Formula  Space group  System  expt.  Functional  Remark  Result
ordered KCl0.5Br0.5  #166  ε_biax = -0.5% in the (0001) plane  -  r2SCAN  -  unit-cell edge length a 4.534 Å; c-axis length 22.48 Å; mass density 2.409 g/cc; average nearest-neighbor distance ⟨dNN⟩ 3.194 Å; minimum first-shell distance around K 3.167 Å; distance from K to its farthest first-shell neighbor 3.272 Å
CeTi2Ga2Sb  P4mm  at 1 GPa  -  PBE  -  unit-cell edge length a 4.072 Å; c-axis length 7.708 Å; mass density 6.458 g/cc; average nearest-neighbor distance ⟨dNN⟩ 2.777 Å; minimum first-shell distance around Sb 2.917 Å; distance from Sb to its farthest first-shell neighbor 3.098 Å
TiSi3C4  #156  -  -  PBEsol  -  unit-cell edge length a 3.135 Å; c-axis length 10.31 Å; mass density 3.408 g/cc; average nearest-neighbor distance ⟨dNN⟩ 1.901 Å
ordered Hf0.4Zr0.6O2  #139  -  -  PBE  -  unit-cell edge length a 3.606 Å; c-axis length 25.50 Å; mass density 7.919 g/cc; average nearest-neighbor distance ⟨dNN⟩ 2.205 Å
Mo3ReS4Se4  #187  ε_biax = +1% in the (0001) plane  -  PBE+D3(BJ)  -  unit-cell edge length a 3.261 Å; c-axis length 24.45 Å; mass density 6.773 g/cc; average nearest-neighbor distance ⟨dNN⟩ 2.456 Å; minimum first-shell distance around S 2.390 Å; distance from S to its farthest first-shell neighbor 2.417 Å
ordered In0.5Ga0.5Se  #164  -  -  PBE+D3(BJ)  -  unit-cell edge length a 3.893 Å; c-axis length 16.41 Å; mass density 5.279 g/cc; average nearest-neighbor distance ⟨dNN⟩ 2.572 Å
SmCoCu4Sn  #62  -  -  PBE  -  unit-cell edge length a 8.395 Å; lattice parameter b 4.950 Å; c-axis length 10.56 Å
ordered Sn0.75Ge0.25O2  #65  ε_[001] = -3%, uniaxial  -  PBE  -  unit-cell edge length a 6.777 Å; lattice parameter b 6.787 Å; c-axis length 6.130 Å; mass density 6.557 g/cc; average nearest-neighbor distance ⟨dNN⟩ 1.983 Å; minimum first-shell distance around Sn 2.046 Å
Hf2TiSiO8  Cmm2  -  -  PBE  -  unit-cell edge length a 6.556 Å; lattice parameter b 6.612 Å; c-axis length 6.107 Å; mass density 7.037 g/cc; average nearest-neighbor distance ⟨dNN⟩ 1.909 Å; minimum first-shell distance around Si 1.806 Å
ZnMnSeTe  #166  ferromagnetic  -  LDA  -  unit-cell edge length a 3.657 Å; c-axis length 39.32 Å; mass density 7.151 g/cc; average nearest-neighbor distance ⟨dNN⟩ 2.601 Å
Ta2Nb2CN3  #123  P = 8 GPa  -  r2SCAN  -  unit-cell edge length a 4.392 Å; c-axis length 4.388 Å; mass density 11.81 g/cc; average nearest-neighbor distance ⟨dNN⟩ 2.194 Å; minimum first-shell distance around Ta 2.194 Å; distance from Ta to its farthest first-shell neighbor 2.196 Å
CSi3  #156  ε_biax = -0.5% in the (0001) plane  -  r2SCAN  -  unit-cell edge length a 3.398 Å; c-axis length 11.71 Å; mass density 2.730 g/cc; average nearest-neighbor distance ⟨dNN⟩ 2.021 Å; minimum first-shell distance around Si 1.905 Å; distance from Si to its farthest first-shell neighbor 2.348 Å
ordered W0.5Mo0.5N  #164  ε_biax = -1% in the (0001) plane  -  PBEsol  -  unit-cell edge length a 2.803 Å; c-axis length 5.733 Å; mass density 13.10 g/cc; average nearest-neighbor distance ⟨dNN⟩ 2.160 Å; minimum first-shell distance around Mo 2.165 Å; distance from Mo to its farthest first-shell neighbor 2.165 Å
NiBr2  -  2D form  -  PBEsol  -  unit-cell edge length a 3.604 Å; average nearest-neighbor distance ⟨dNN⟩ 2.498 Å; vertical distance between the top and bottom atoms 2.764 Å
HfZrTiSiO8  #119  ε_biax = -0.8% in the (001) plane  -  PBE  -  unit-cell edge length a 6.690 Å; c-axis length 6.248 Å; mass density 5.625 g/cc; average nearest-neighbor distance ⟨dNN⟩ 1.789 Å; minimum first-shell distance around Ti 1.798 Å; distance from Ti to its farthest first-shell neighbor 1.798 Å
L10 PtMn  -  ε_[001] = +2%, uniaxial  unstrained PtMn (P4/mmm): a = 2.726, c = 3.712 Å (diffraction)  PBEsol  doubtful: the run may have ended in a false, metastable or unconverged electronic or spin state  unit-cell edge length a 2.723 Å; c-axis length 3.770 Å; mass density 14.86 g/cc; average nearest-neighbor distance ⟨dNN⟩ 2.694 Å; minimum first-shell distance around Mn 2.694 Å; distance from Mn to its farthest first-shell neighbor 2.723 Å
CaCuAlSb2  #156  ε_biax = +1.5% in the (0001) plane  -  PBEsol  -  unit-cell edge length a 4.454 Å; c-axis length 7.469 Å; mass density 4.841 g/cc; average nearest-neighbor distance ⟨dNN⟩ 2.714 Å; minimum first-shell distance around Sb 2.589 Å; distance from Sb to its farthest first-shell neighbor 2.762 Å
zinc-blende Si0.5Ge0.5  #216  -  -  PBE  -  unit-cell edge length a 5.600 Å; mass density 3.810 g/cc; average nearest-neighbor distance ⟨dNN⟩ 2.425 Å
alpha-NaS  P-62m  -  a = 7.629, c = 5.394 Å (α, Na2O2 type, X-ray diffraction), density 2.01 g/cm³ (α, Na2O2 type)  PBE  -  unit-cell edge length a 7.671 Å; c-axis length 5.383 Å; mass density 1.999 g/cc; average nearest-neighbor distance ⟨dNN⟩ 2.523 Å; minimum first-shell distance around Na 2.860 Å; distance from Na to its farthest first-shell neighbor 2.954 Å
TiTaRu2  P4/mmm  +0.5% biaxial strain in the (001) plane  -  r2SCAN  -  unit-cell edge length a 3.110 Å; c-axis length 6.249 Å; mass density 11.84 g/cc; average nearest-neighbor distance ⟨dNN⟩ 2.685 Å; minimum first-shell distance around Ru 2.672 Å; distance from Ru to its farthest first-shell neighbor 3.215 Å
Cs2MnS2  Ibam  -1.5% uniaxial strain along [001]  Cs2MnS2 (Ibam): a = 7.589, b = 13.781, c = 6.414 Å (diffraction, on the paper's own axes)  PBEsol  -  unit-cell edge length a 7.276 Å; lattice parameter b 13.75 Å; c-axis length 6.295 Å; mass density 4.061 g/cc; average nearest-neighbor distance ⟨dNN⟩ 2.820 Å; minimum first-shell distance around Cs 3.441 Å
Ba2TiSnO6  #38  ε_[001] = +1.6%, uniaxial  -  PBEsol  -  unit-cell edge length a 8.021 Å; lattice parameter b 5.786 Å; c-axis length 5.908 Å; mass density 6.507 g/cc; average nearest-neighbor distance ⟨dNN⟩ 2.125 Å; minimum first-shell distance around O 1.845 Å
TaWS2Se2  -  2D form  -  PBEsol  -  unit-cell edge length a 3.294 Å; lattice parameter b 5.721 Å; average nearest-neighbor distance ⟨dNN⟩ 2.456 Å; vertical distance between the top and bottom atoms 3.236 Å; minimum first-shell distance around Se 2.537 Å; distance from Se to its farthest first-shell neighbor 2.584 Å
EuZn2Ge2  #129  -  a = 4.309, c = 10.793 Å (single crystal, single-crystal X-ray diffraction)  PBEsol  -  unit-cell edge length a 4.259 Å; c-axis length 10.41 Å; mass density 7.528 g/cc; average nearest-neighbor distance ⟨dNN⟩ 2.629 Å; minimum first-shell distance around Eu 3.238 Å; distance from Eu to its farthest first-shell neighbor 3.364 Å